Simulation summary

We ran r2SCAN meta-GGA on Cu2ZnSnSe4 (I-42m) and found that its lattice constant a is 5.690 Å, its c is 11.42 Å, its mass density is 5.635 g/cm^3 and its mean nearest-neighbour distance is 2.438 Å. Experiment gives Cu2ZnSnSe4 (I-42m) a = 5.681, c = 11.34 Å (stannite, 300 K) and a density of 5.67 g/cm³ (stannite, 298 K).

When SnSe2O6 (P2_1/c) (ε_biax = -2.4% in the (100) plane) is calculated with HSE06 hybrid DFT, the lattice constant a is 4.847 Å, the b-axis lattice constant is 8.373 Å, the c is 7.016 Å, the mass density is 4.624 g/cm^3, the mean nearest-neighbour distance is 1.730 Å and the shortest O–neighbor distance in the first coordination shell is 1.684 Å. As measured, SnSe2O6 (P21/c) has a = 4.784, b = 8.529, c = 6.943 Å (single crystal, single-crystal X-ray diffraction, on the paper's own axes). As measured, unstrained SnSe2O6 (β, monoclinic, P21/c) has a density of 4.68 g/cm³ (single crystal, calculated from X-ray cell).

When ordered Cd0.4Zn0.6S0.6Se0.4 (Imm2) (ε_biax = +1% in the (010) plane) is calculated with r2SCAN meta-GGA, the lattice constant a is 4.037 Å, the b-axis lattice constant is 3.983 Å, the c is 28.99 Å, the mass density is 4.810 g/cm^3, the mean nearest-neighbour distance is 2.433 Å and the shortest S–neighbor distance in the first coordination shell is 2.368 Å.

We ran DFT (PBEsol) on Mn2FeAl3 (P4/mmm) and found that its lattice constant a is 2.833 Å, its c is 9.085 Å, its mass density is 5.618 g/cm^3 and its mean nearest-neighbour distance is 2.486 Å.

We ran r2SCAN meta-GGA on Sr2AlO3H (I4mm) (ε_biax = -3% in the (110) plane) and found that its lattice constant a is 3.719 Å, its c is 12.46 Å, its mass density is 4.848 g/cm^3, its mean nearest-neighbour distance is 2.086 Å, its shortest Sr–neighbor distance in the first coordination shell is 2.441 Å and its d_max from Sr to its first coordination shell is 2.703 Å.

We ran r2SCAN meta-GGA on TaAu2Cu (P4mm) and found that its lattice constant a is 2.870 Å, its c is 7.793 Å, its mass density is 16.51 g/cm^3 and its mean nearest-neighbour distance is 2.736 Å.

We ran r2SCAN meta-GGA on Mn5Co (P-62m) and found that its lattice constant a is 4.263 Å, its c is 3.920 Å, its mass density is 8.979 g/cm^3 and its mean nearest-neighbour distance is 2.419 Å.

We ran r2SCAN meta-GGA on Cu3Au-type Pt3In (ε_biax = -0.8% in the (111) plane) and found that its lattice constant a is 4.003 Å, its mass density is 18.12 g/cm^3, its mean nearest-neighbour distance is 2.816 Å, its shortest In–neighbor distance in the first coordination shell is 2.816 Å, its d_max from In to its first coordination shell is 2.846 Å and its lattice strain perpendicular to the (111) planes is 0.785 %. When unstrained Pt3In (L1_2, Pm-3m) is measured, a = 3.992 Å. When unstrained Pt3In (yixunite, Pm-3m) is measured, the density is 18.33 g/cm³.

We ran r2SCAN+rVV10 on TiWSTe3 (Cm) and found that its lattice constant a is 6.129 Å, its b-axis lattice constant is 3.540 Å, its c is 13.64 Å, its mass density is 7.254 g/cm^3, its mean nearest-neighbour distance is 2.636 Å and its average distance between W and its 6 nearest neighbours is 2.723 Å.

When In3Al3P2Sb4 (P3m1) is calculated with r2SCAN meta-GGA, the lattice constant a is 4.339 Å, the c is 21.38 Å, the mass density is 4.642 g/cm^3 and the mean nearest-neighbour distance is 2.601 Å.

When Ga4AlAs3N2 (C2) (at p = 12 GPa) is calculated with HSE06 hybrid DFT, the lattice constant a is 11.00 Å, the b-axis lattice constant is 5.024 Å, the c is 7.875 Å, the mass density is 5.918 g/cm^3, the mean nearest-neighbour distance is 2.049 Å and the shortest Ga–neighbor distance in the first coordination shell is 1.936 Å.

We ran r2SCAN meta-GGA on InSnBi (F-43m) and found that its lattice constant a is 7.392 Å, its mass density is 7.276 g/cm^3 and its mean nearest-neighbour distance is 3.201 Å.

When cristobalite-type boron phosphate (I-4) (at p = 12 GPa) is calculated with r2SCAN meta-GGA, the lattice constant a is 4.027 Å, the c is 6.666 Å, the mass density is 3.249 g/cm^3, the mean nearest-neighbour distance is 1.462 Å, the shortest O–neighbor distance in the first coordination shell is 1.450 Å and the d_max from O to its first coordination shell is 1.520 Å. Measurements on BPO4 (tetragonal, I-4) find a = 4.338, c = 6.651 Å (hydrothermally grown) and a density of 2.807 g/cm³ (X-ray density, hydrothermally grown).

When ordered Mg0.5Cd0.5S0.5Se0.5 (P3m1) is calculated with DFT (PBEsol), the lattice constant a is 4.173 Å, the c is 6.737 Å, the mass density is 4.050 g/cm^3, the mean nearest-neighbour distance is 2.497 Å, the shortest S–neighbor distance in the first coordination shell is 2.446 Å and the d_max from S to its first coordination shell is 2.541 Å.

We ran r2SCAN meta-GGA on Ru5Ni (P-6m2) (at p = 20 GPa) and found that its lattice constant a is 2.638 Å, its c is 12.32 Å, its mass density is 12.61 g/cm^3, its mean nearest-neighbour distance is 2.539 Å, its shortest Ni–neighbor distance in the first coordination shell is 2.499 Å and its d_max from Ni to its first coordination shell is 2.638 Å.

We ran r2SCAN meta-GGA on Al3PAs2 (P6_3mc) (uniaxially strained by -1% along [1-100]) and found that its lattice constant a is 3.930 Å, its c is 19.55 Å, its mass density is 3.303 g/cm^3, its mean nearest-neighbour distance is 2.406 Å, its shortest As–neighbor distance in the first coordination shell is 2.428 Å and its d_max from As to its first coordination shell is 2.464 Å.

We ran r2SCAN meta-GGA on Li2TlGaTe4 (I-4) (uniaxially strained by -2% along [001]) and found that its lattice constant a is 6.495 Å, its c is 12.19 Å, its mass density is 5.155 g/cm^3, its mean nearest-neighbour distance is 2.692 Å, its shortest Te–neighbor distance in the first coordination shell is 2.626 Å and its d_max from Te to its first coordination shell is 2.872 Å.

When bismuthinite (bismuth sulfide) (ε_biax = +0.75% in the (100) plane) is calculated with r2SCAN+D3(BJ), the lattice constant a is 11.28 Å, the b-axis lattice constant is 4.012 Å, the c is 11.15 Å, the mass density is 6.765 g/cm^3, the mean nearest-neighbour distance is 2.650 Å and the shortest S–neighbor distance in the first coordination shell is 2.600 Å. Measurements on Bi2S3 (Pnma) find a = 11.345, b = 3.994, c = 11.193 Å (diffraction, on the paper's own axes). Measurements on unstrained Bi2S3 (bismuthinite, Pnma) find a density of 6.78 g/cm³.

When K2BeGeTe4 (I-4) is calculated with r2SCAN meta-GGA, the lattice constant a is 7.755 Å, the c is 9.017 Å, the mass density is 4.105 g/cm^3, the mean nearest-neighbour distance is 2.739 Å, the shortest Te–neighbor distance in the first coordination shell is 2.453 Å and the d_max from Te to its first coordination shell is 2.618 Å.

When mercury(II) molybdate (HgMoO4) (C2/c) (ε_biax = -2.4% in the (100) plane) is calculated with r2SCAN meta-GGA (remark: doubtful: two programs disagree under PBEsol), the lattice constant a is 11.43 Å. In the lab, HgMoO4 (C2/c) shows a = 11.282, b = 6.055, c = 5.154 Å (structure determination, on the paper's own axes).

We ran r2SCAN meta-GGA on V4PdPt (P2/m) and found that its lattice constant a is 4.012 Å, its b-axis lattice constant is 3.465 Å, its c is 6.302 Å, its mass density is 10.10 g/cm^3, its mean nearest-neighbour distance is 2.625 Å and its average distance between Pt and its 12 nearest neighbours is 2.714 Å.

We ran r2SCAN meta-GGA on Ti4RhCu (Cmmm) and found that its lattice constant a is 4.285 Å, its b-axis lattice constant is 9.941 Å, its c is 4.285 Å, its mass density is 6.512 g/cm^3 and its mean nearest-neighbour distance is 2.672 Å.

We ran r2SCAN meta-GGA on ordered Hg0.8Cd0.2Se0.4Te0.6 (Imm2) (ε_biax = +0.5% in the (010) plane) and found that its lattice constant a is 4.576 Å, its b-axis lattice constant is 4.533 Å, its c is 31.91 Å, its mass density is 7.303 g/cm^3, its mean nearest-neighbour distance is 2.767 Å and its shortest Hg–neighbor distance in the first coordination shell is 2.703 Å.

When NaCaLuH6 (P-6) is calculated with r2SCAN meta-GGA, the lattice constant a is 5.748 Å, the c is 3.382 Å, the mass density is 4.187 g/cm^3, the mean nearest-neighbour distance is 2.182 Å, the shortest Na–neighbor distance in the first coordination shell is 2.224 Å and the d_max from Na to its first coordination shell is 2.224 Å.

We ran r2SCAN meta-GGA on Heusler TiCo2Si and found that its lattice constant a is 5.714 Å, its mass density is 6.900 g/cm^3 and its mean nearest-neighbour distance is 2.474 Å. In experiments on it, a = 5.77 Å.

We ran r2SCAN meta-GGA on Ca2PtGaO6 (R-3) (at p = 16 GPa) and found that its lattice constant a is 5.382 Å, its c is 12.49 Å, its mass density is 7.009 g/cm^3, its mean nearest-neighbour distance is 1.977 Å, its shortest Ga–neighbor distance in the first coordination shell is 1.909 Å and its d_max from Ga to its first coordination shell is 1.909 Å.

We ran r2SCAN meta-GGA on ordered In0.4Ga0.6As0.4Sb0.6 (R3m) and found that its lattice constant a is 4.331 Å, its c is 53.21 Å, its mass density is 5.498 g/cm^3, its mean nearest-neighbour distance is 2.602 Å, its shortest Sb–neighbor distance in the first coordination shell is 2.644 Å and its d_max from Sb to its first coordination shell is 2.834 Å.

When CaScLi2Ga2 (P-3m1) (+1.5% biaxial strain in the (0001) plane) is calculated with r2SCAN meta-GGA, the lattice constant a is 4.599 Å, the c is 6.944 Å, the mass density is 3.111 g/cm^3, the mean nearest-neighbour distance is 2.824 Å, the shortest Li–neighbor distance in the first coordination shell is 2.658 Å and the d_max from Li to its first coordination shell is 3.342 Å.

We ran r2SCAN+D3(BJ) on ordered Ga0.875Al0.125S (P3m1) (uniaxially strained by -0.5% along [11-20]) and found that its lattice constant a is 3.575 Å, its c is 31.16 Å, its mass density is 3.727 g/cm^3, its mean nearest-neighbour distance is 2.320 Å, its shortest S–neighbor distance in the first coordination shell is 2.303 Å and its d_max from S to its first coordination shell is 2.330 Å.

When SrRu2GeAs (I4mm) is calculated with r2SCAN meta-GGA, the lattice constant a is 4.253 Å, the c is 10.62 Å, the mass density is 7.559 g/cm^3, the mean nearest-neighbour distance is 2.608 Å, the shortest As–neighbor distance in the first coordination shell is 2.419 Å and the d_max from As to its first coordination shell is 2.419 Å.

We ran HSE06 hybrid DFT on Mg2OS (Pmmn) and found that its lattice constant a is 3.526 Å, its b-axis lattice constant is 3.990 Å, its c is 7.856 Å, its mass density is 2.905 g/cm^3, its mean nearest-neighbour distance is 2.145 Å and its average distance between each Mg atom and its closest neighbour is 2.019 Å.

When CrMn2Ga (Fm-3m) is calculated with r2SCAN meta-GGA (remark: doubtful: the run may have ended in a false, metastable or unconverged electronic or spin state), the lattice constant a is 6.267 Å, the mass density is 6.250 g/cm^3 and the mean nearest-neighbour distance is 2.714 Å.